Simulation summary

1. orthorhombic Y2Si (Cmcm): r2SCAN+SOC mean atomic volume 26.1 Å^3/atom
2. tetragonal NaScO2 (I-42d): r2SCAN meta-GGA mean atomic volume 15.1 Å^3/atom; vs observed: NaScO2 (R-3m): volume = 11.77 Å³/atom (diffraction)
3. D019 Fe3Ga, +0.8% biaxial strain in the (10-10) plane: PET-OMat-S (machine-learned potential) mean atomic volume 12.3 Å^3/atom; vs observed: unstrained Fe3Ga (Pm-3m): volume = 12.67 Å³/atom (diffraction)
4. tetragonal B3N2P (I-4m2), +4.5% uniaxial strain along [100]: PET-OMat-S (machine-learned potential) mean atomic volume 7.9 Å^3/atom
5. orthorhombic CdSiPBi (I212121), +1.2% uniaxial strain along [010]: GGA-PBEsol mean atomic volume 26.2 Å^3/atom
6. monoclinic RbLiMg3O4 (Cm): SevenNet-l3i5+D3(BJ) (machine-learned potential) mean atomic volume 12.7 Å^3/atom
7. tetragonal NaPdPS4 (I4/mcm): HSE06 hybrid DFT mean atomic volume 24.5 Å^3/atom; vs observed: volume = 23.33 Å³/atom (diffraction)
8. BiPO4 (Cmcm): HSE06 hybrid DFT mean atomic volume 13.5 Å^3/atom; vs observed: BiPO4 (P21/m): volume = 13.44 Å³/atom (diffraction)
9. triclinic Ba3As2P4N8O6 (P-1): GGA-PBEsol mean atomic volume 13.5 Å^3/atom
10. cubic TiIr7 (Fm-3m), +2% biaxial strain in the (001) plane: OFR2 mean atomic volume 14.5 Å^3/atom
11. Co2MnNiB2 (Fmm2): SevenNet-0 (machine-learned potential) mean atomic volume 8.8 Å^3/atom
12. monoclinic HgZn3TeS3 (Cm): r2SCAN+D3(BJ) mean atomic volume 22.8 Å^3/atom
13. monoclinic Lu2TaNbSe8 (C2): rev-vdW-DF2 mean atomic volume 24.1 Å^3/atom
14. ReO3-type ScF3: PET-OMat-S (machine-learned potential) mean atomic volume 16.8 Å^3/atom; vs observed: volume = 16.15 Å³/atom (300 K, diffraction)
15. trigonal Sc3C2 (P-3m1), at 5 GPa: r2SCAN meta-GGA mean atomic volume 15.6 Å^3/atom
16. GeSiC2 (P-4m2), +3% biaxial strain in the (001) plane: GGA-PBEsol mean atomic volume 11.5 Å^3/atom